Calculations on Rb2Au7 (#164) with r2SCAN yield a formation energy per atom of -0.14 eV/atom.
With HSE06, we obtain for Ba2AuScO4 (#123) a calculated energy band gap of 3.04 eV.
Calculations on SrFeN2 (#122) with r2SCAN yield a maximum local moment m_max of 2.35 μ_B, a magnetic polarization J of 0.00 T, an absolute value of the spin polarization at E_F of 0.0 % and a FM stabilisation energy against the most favourable competing order of -386 meV per magnetic atom.
Calculations on Ba2BiVO6 (#36) with r2SCAN yield a cell volume per atom of 18.9 Å³/atom.
Calculations on La2Mn2Si2N (#12) with r2SCAN yield a density of 5.79 g cm⁻³, an E_compound − E_competing phases of 32 meV per atom, an E_coh per atom of 4.92 eV/atom and a DOS at the Fermi level of 0.28 per eV per atom.
With PBEsol, we obtain for Heusler MgNi2In (#225) a density of 7.52 g cm⁻³ and a DOS at the Fermi level of 0.57 per eV per atom.
With r2SCAN, we obtain for EuSiH2 (#62) a magnetization M of 0.00 Bohr magnetons per atom.
Calculations on β-NaFeO2-type lithium iron(III) oxide with r2SCAN yield a calculated minimum direct band gap of 2.64 eV.
With r2SCAN+rVV10, we obtain for NaLaS2 (I41/amd) a cell volume per atom of 25.1 Å³/atom.
Calculations on KTiF3 (R-3c) with r2SCAN+U yield a calculated minimum direct band gap of 1.82 eV.
Calculations on KAg3Se2 (P-3m1) with HSE06 yield a cell volume per atom of 31.7 Å³/atom. Measurements on KAg3Se2 (C2/m) find a volume of 23.98 Å³/atom (diffraction).
With r2SCAN, we obtain for Eu2(CN2)Cl2 (#12) a formation energy per atom of -1.76 eV/atom.
With r2SCAN, we obtain for NaMn2AsS (#156) a maximum local moment m_max of 4.01 μ_B, a magnetic polarization J of 0.00 T and a FM stabilisation energy against the most favourable competing order of -319 meV per magnetic atom.
With r2SCAN+U+rVV10, we obtain for BaVCl3 (#11) a formation energy per atom of -1.94 eV/atom.
With r2SCAN, we obtain for Li2FePdO4 (#2) a formation energy per atom of -1.47 eV/atom.
Calculations on TlCuS (#62) with HSE06 yield a calculated minimum direct band gap of 1.10 eV.